compound & space group & system & theory & result & expt. \\
\hline
EuYNi₂B₈ & I4/mmm & - & PBE+U & highest spin moment of any atom 6.620 Bohr magnetons & - \\
ZrSiC₂ & P3m1 & - & DFT-PBEsol & calculated Eg^dir 0.889 eV & - \\
KHg & P-1 & biaxial ε∥ = -1.5%, (001) plane & MACE-MPA-0 (machine-learned potential) & V/N 39.1 Å^3/atom & unstrained KHg (P-1): volume = 36.73 Å³/atom (diffraction) \\
GeTiO₃ & P4mm & - & GW (G0W0@PBE) & calculated electronic band gap 3.00 eV & - \\